| Formula | Space group | System | Functional | Result | experimental value |
|---|---|---|---|---|---|
| Pd3TaTeSe7 | No. 6 | - | rVV10 | formation energy from the elements -0.3 eV atom⁻¹ | - |
| dicalcium stannate (Ca2SnO4) | No. 55 | +1% biaxial strain in the (100) plane | HSE06 hybrid DFT | a-axis length 5.714 Å; lattice parameter b 9.854 Å; lattice parameter c 3.299 Å; density 4.700 g/cc; mean NN distance 2.158 Å; shortest bond length from Sn to its first coordination sphere 2.030 Å | Ca2SnO4 (Pbam): a = 5.754, b = 9.702, c = 3.266 Å (diffraction, on the paper's own axes) |